Computed values

- Pd3Sn [P-6m2]: DFT-PBE volume 17.7 Å³/atom; vs observed: Pd3Sn (Pm-3m): volume 15.61 Å³/atom (diffraction)
- CdAl2Se2Te2 [C2], -3% biaxial strain in the (001) plane: PW91 hole mass (harmonic mean over directions) 0.299 m_e